Simulation summary

## cuprite dicopper oxide
PBE+U results
calculated widest DOS gap near the Fermi level EF: 0.770 eV
calculated gap between the highest occupied and lowest unoccupied levels: 0.770 eV
experiment: band gap = 2.17 eV (cuprite)

## TaW4Nb2 [Fmm2, No. 42]
PET-OMat-S (machine-learned potential) results
volume per atom: 17.0 Å^3/atom

## Sc2YN3 [I4/mmm, No. 139], (110)-oriented surface, 6.9 Å film
SevenNet-l3i5 (machine-learned potential) results
surface energy σ: 0.90 J/m^2

## zirconium(IV) selenide [P63/mmc, No. 194]
PET-MAD-S 1.6 (machine-learned potential) results
remark: doubtful: it includes the strain energy of another functional's geometry
formation energy per atom: -1.41 eV per atom

## PdSeS [P213, No. 198]
PET-OMAD-S (machine-learned potential) results
formation energy per atom: -0.29 eV per atom

## ReTaS2Te2 [Imm2, No. 44]
DFT (r2SCAN) results
cell length a: 7.097 angstrom
b lattice parameter: 7.598 angstrom
c-axis lattice parameter: 10.28 angstrom

## BiSb3S2Te4, isolated sheet
DFT-PBEsol results
valence band maximum below the vacuum level: 5.06 eV

## B2 muriate of potash [Pm-3m, No. 221], (110)-oriented surface, 10.6 Å film
DFT (r2SCAN) results
calculated smallest valence-to-conduction band gap at the same k-point: 5.088 eV
experiment: bulk KCl (NaCl structure, Fm-3m): band gap = 8.5 eV (approximate value)